{"compound": "HfSnSi2O8", "space_group": "P2", "system": "-1% isotropic strain within the (010) plane", "method": "PBE", "electron band mass [m0]": 0.47}
{"compound": "SnZnSe2", "system": "ultrathin sheet", "method": "GLLB-SC", "remark": "doubtful", "electron band mass [m0]": 0.19}
{"compound": "Na2NbSbO6", "space_group": "R-3", "system": "R-3 order with 100% unlike pairs", "method": "vdW-DF", "electron band mass [m0]": 0.64}
{"compound": "cubic cesium silver indium chloride", "system": "+1.5% isotropic strain within the (001) plane", "method": "PBEsol", "electron band mass [m0]": 0.27}
{"compound": "ZB gallium arsenide", "method": "SCAN", "electron band mass [m0]": 0.04, "measured": "electron mass 0.066 m_e"}
{"compound": "Y2GaAl3N6", "space_group": "Cm", "method": "mBJ", "electron band mass [m0]": 0.38}
{"compound": "Zr3Si5C8", "space_group": "P-4", "system": "(100) in-plane biaxial strain of +1.5%, no out-of-plane cell relaxation", "method": "LDA", "electron band mass [m0]": 0.46}
{"compound": "SnBiSbTe4", "system": "ultrathin sheet", "method": "PBEsol", "electron band mass [m0]": 0.10}
{"compound": "ordered W0.5Mo0.5Te2", "system": "ultrathin sheet, +0.8% in-plane biaxial strain", "method": "RPBE", "electron band mass [m0]": 0.39}
{"compound": "ScGaO3", "space_group": "R32", "method": "PBEsol", "electron band mass [m0]": 0.41}
{"compound": "LaYAl2O6", "space_group": "P4/mmm", "system": "under +2.25% shear between [110] and [001]", "method": "PBE", "electron band mass [m0]": 0.52}
{"compound": "TiHf2S4Se2", "system": "ultrathin sheet", "method": "WC", "remark": "doubtful", "electron band mass [m0]": 0.46}
{"compound": "ordered AlP0.2As0.8", "space_group": "I-4m2", "method": "LAK", "remark": "doubtful", "electron band mass [m0]": 0.37}
{"compound": "gallium telluride", "system": "ultrathin sheet", "method": "PBE+D3", "electron band mass [m0]": 0.11}
{"compound": "GeSi4C5", "space_group": "Cm", "method": "PBE+D3(BJ)", "remark": "doubtful", "electron band mass [m0]": 0.30}
{"compound": "ordered Si0.5Ge2.5N4", "space_group": "Pm", "system": "+1% isotropic strain within the (001) plane", "method": "LDA", "electron band mass [m0]": 0.30}
{"compound": "aluminum monoselenide", "system": "ultrathin sheet, +0.75% uniaxial strain along the shortest lattice vector", "method": "r2SCAN", "electron band mass [m0]": 0.34}
{"compound": "In3GaSe4", "space_group": "P3m1", "system": "+1% uniaxial strain along [0001], other dimensions held", "method": "LDA", "electron band mass [m0]": 0.07}
{"compound": "Sn3S4Se2", "system": "ultrathin sheet, +0.5% in-plane biaxial strain", "method": "GLLB-SC", "remark": "doubtful", "electron band mass [m0]": 0.37}
{"compound": "In4GaAlP6", "space_group": "Cm", "system": "-1.5% uniaxial strain along [100]", "method": "r2SCAN", "electron band mass [m0]": 0.14}
{"compound": "Ba3Ti2SnO9", "space_group": "P4/mmm", "system": "under an applied pressure of 8 GPa", "method": "r2SCAN", "electron band mass [m0]": 0.68}
{"compound": "indium sulfide", "space_group": "Cc", "method": "PBEsol", "electron band mass [m0]": 0.19}
{"compound": "ScAgSe2", "space_group": "P212121", "system": "at the lattice parameters of LuAgSe2", "method": "r2SCAN", "electron band mass [m0]": 1.84}
{"compound": "SrPbTi2O6", "space_group": "P4/mmm", "system": "at the lattice parameters of SrPbSn2O6", "method": "PBE", "remark": "doubtful", "electron band mass [m0]": 0.69}